DFT results

formula; space group; case; functional; remark; highest-frequency Γ mode without LO–TO splitting [1/cm]; experimental value
Ti3NbAl2C2; P3m1, no. 156; -; PET-OMat-S (machine-learned potential); without LO-TO splitting; 654; -
V4FeMo3; Fmmm; -; DFT-PBEsol; without LO-TO splitting; 320; -
TiMo3; Fm-3m, no. 225; -; DFT (r2SCAN); without LO-TO splitting; 297; -
MgS (magnesium monosulfide); Pmmn, no. 59; -; DFT-PBEsol; without LO-TO splitting; 417; MgS (Fm-3m): highest zone-centre phonon = 240 cm⁻¹ (infrared spectroscopy)
Sc6O; P-31m, no. 162; -; DFT (r2SCAN); without LO-TO splitting; 359; -
TiPd5; Cmmm, no. 65; -; DFT-PBEsol; without LO-TO splitting; 222; -
TiMo2AlC2 MAX phase; -; -; PET-MAD-S 1.6 (machine-learned potential); without LO-TO splitting; 647; highest zone-centre phonon = 704.2 cm⁻¹ (powder, Raman)
LuWO4; P2/c, no. 13; at 10 GPa; DFT (r2SCAN); without LO-TO splitting; 877; -